Crystal	Space group	Case	expt.	Method	Remark	Result
InAuSb2	P-4m2	-	-	PET-MAD-S 1.6 (machine-learned potential)	doubtful: it relaxed to a cell whose proportions differ from the given one's by over 8%	min. optical phonon freq. at Γ (imag. as negative) 39.34 1/cm
NbWReS6	-	sheet, -1% uniaxial strain in its plane, at right angles to a shortest lattice vector	-	HSE06@PBE	doubtful: the step to a band edge, which was taken from another method's bands, may not hold here	electron affinity 4.07 eV
rock-salt TiN	Fm-3m	-2% biaxial strain in the (110) plane	unstrained TiN (Fm-3m): density = 5.43 g/cm³ (theoretical density)	GGA-PBEsol	-	mass density 5.685 g cm⁻³; nearest-neighbor distance averaged over all atoms 2.060 Å; shortest N–X distance (X in the first shell) 2.060 Å; maximum first-shell bond length around nitrogen 2.095 Å; ε_zz (z normal to the (110) plane) 1.309 %
EuTe	Fm-3m	+1% uniaxial strain along [111]	unstrained EuTe (NaCl type, Fm-3m): a = 6.6 Å (298 K); unstrained EuTe (rock salt, Fm-3m): density = 6.45 g/cm³	GGA-PBEsol	-	a-axis length 6.381 Å; mass density 7.149 g cm⁻³; nearest-neighbor distance averaged over all atoms 3.190 Å; shortest Eu–X distance (X in the first shell) 3.190 Å; maximum first-shell bond length around europium 3.190 Å; average strain perpendicular to the loading direction -0.322 %
trigonal AgGaSe2	P3m1, No. 156	-	AgGaSe2 (I-42d): formation enthalpy = -239.4 kJ/mol (298 K, EMF)	GGA-PBE	-	formation energy per atom -0.34 eV/atom
cubic Cs2CdHgCl6	Fm-3m, No. 225	-	-	GGA-PBE	doubtful	hole effective mass m_h* harmonically averaged over directions 0.590 m_e
orthorhombic Ti2NiSn	Ama2, No. 40	in the unit cell of Mn2NiSn	-	GGA-PBE	-	nearest-neighbor distance averaged over all atoms 2.518 Å; Ti-site bond length averaged over the 12 nearest neighbours 2.714 Å
tetragonal ordered Nb0.5Ta0.5Si	P4/mmm, No. 123	-	-	PET-MAD-S 1.6 (machine-learned potential)	-	formation energy per atom -0.16 eV/atom
rhombohedral Ge2C3	R3m, No. 160	-	-	r²SCAN	-	density of states within about 0.2 eV of the Fermi energy 0.146 states/eV per atom
tetragonal ordered Ge0.5Si0.5O2	I-4, No. 82	uniaxially strained by -3% along [100], zero transverse strain	-	GGA-PBE	-	electron band mass 0.55 m_e
rhombohedral AgGaTe2	R-3m, No. 166	-	-	revPBE+D3	-	density of states within about 0.2 eV of the Fermi energy 0.509 states/eV per atom; average Fermi velocity 7.112 10⁵ m/s
AuCl	-	freestanding sheet, -0.5% equibiaxial in-plane strain	-	PBE+D3	-	electron affinity 3.57 eV
cubic Mg4ZrN4	P-43m, No. 215	-	-	GGA-PBEsol	-	volume 13.1 A^3/atom
FeS2	Pnnm	on the lattice of FeSe2	unstrained FeS2 (pyrite, cubic, Pa-3): highest zone-centre phonon = 430 cm⁻¹ (single crystal, 300 K, micro-Raman)	PET-OMat-S (machine-learned potential)	without LO-TO splitting	top zone-centre optical mode 316 1/cm
PtAg3	P2/m	-	-	GGA-PBE	-	mean distance between the Ag site and its first-shell neighbors 2.973 Å
cubic Laves phase LaNi2	-	(001) in-plane biaxial strain of -4.5%	unstrained LaNi2 (Fd-3m): volume = 15.86 Å³/atom (diffraction)	GGA-PBE	-	volume 16.1 A^3/atom
monoclinic GeSSe	C2/m, No. 12	-	-	PBE+D3	-	volume 21.7 A^3/atom
rhombohedral MgTiO3	R-3c, No. 167	12 GPa	MgTiO3 (R-3) at ambient pressure: volume = 10.26 Å³/atom (diffraction)	MACE-MPA-0 (machine-learned potential)	-	volume 10.0 A^3/atom
SnCdSe2	-	sheet, +3% uniaxial strain along a shortest lattice vector	-	GGA-PBE	doubtful	electron affinity 4.35 eV
Cr2PAs	P-6m2	at 6 GPa	-	GGA-PBE	-	net spin moment 0.97 μB per atom
trigonal TiMoCN	P3m1, No. 156	-	-	GGA-PBEsol	-	density of states within about 0.2 eV of the Fermi energy 0.369 states/eV per atom
trigonal WMoS2Se2	P3m1, No. 156	-	WMoS2Se2 (alloy, P63/mmc): optical gap = 1.74 eV (nanostructure, UV-Vis absorbance)	HSE06@PBE	-	calculated direct band gap 2.126 eV
β-HfNCl	-	-	smallest direct gap = 4.0 eV (powder, optical spectroscopy)	PBE+D3(BJ)	-	calculated direct band gap 2.537 eV
monoclinic In2Al8P5Sb5	Cm, No. 8	-	-	PET-OMAD-S (machine-learned potential)	-	volume 25.2 A^3/atom
orthorhombic Ag2CuSn	Pmm2, No. 25	-1% strain applied along the [001] axis	-	r²SCAN	-	density of states within about 0.2 eV of the Fermi energy 0.253 states/eV per atom; energy relative to the unstrained structure 0.419 meV/atom; σ (uniaxial, tension positive) -0.712 GPa
Ba2CoMoO6	Fm-3m	-	a = 8.086 Å (diffraction)	r²SCAN	-	a-axis length 8.057 Å; mass density 6.673 g cm⁻³; nearest-neighbor distance averaged over all atoms 2.135 Å; shortest O–X distance (X in the first shell) 1.937 Å; maximum first-shell bond length around oxygen 2.091 Å
VReS4	-	freestanding sheet, +1% equibiaxial in-plane strain	-	AM05	-	electron affinity 4.56 eV
rhombohedral ScGaAl2O6	R3, No. 146	-	-	GGA-PBEsol	-	calculated bandgap energy 4.12 eV
CdZrO2Se	P4/mmm	-	-	PET-OMat-S (machine-learned potential)	-	isotropic shear modulus μ (Hill approximation) 43.85 GPa; E_VRH 113.2 GPa; C11 317.2 GPa; C12 74.01 GPa; C13 19.92 GPa; C33 97.47 GPa
monoclinic In3GaAl2N6	Cm, No. 8	(001) in-plane biaxial strain of -2.4%	-	r²SCAN	-	electron band mass 0.17 m_e
Ga2AlAs3	Imm2	+1.6% biaxial strain in the (001) plane	-	GFN1-xTB (tight binding)	without LO-TO splitting	top zone-centre optical mode 313 1/cm
hexagonal HfC	P63/mmc, No. 194	starting prototype: wurtzite	HfC (B1 NaCl, Fm-3m): shear modulus = 193 GPa; HfC (Fm-3m): Young's modulus = 421 GPa (298 K), Poisson's ratio = 0.17 (298 K, approximate value)	GGA-PBEsol	-	density of states within about 0.2 eV of the Fermi energy 0.090 states/eV per atom; isotropic shear modulus μ (Hill approximation) 75.43 GPa; E_VRH 200.9 GPa; E − E_rocksalt 324.7 meV/atom; Poisson's ratio (Voigt–Reuss–Hill average) 0.332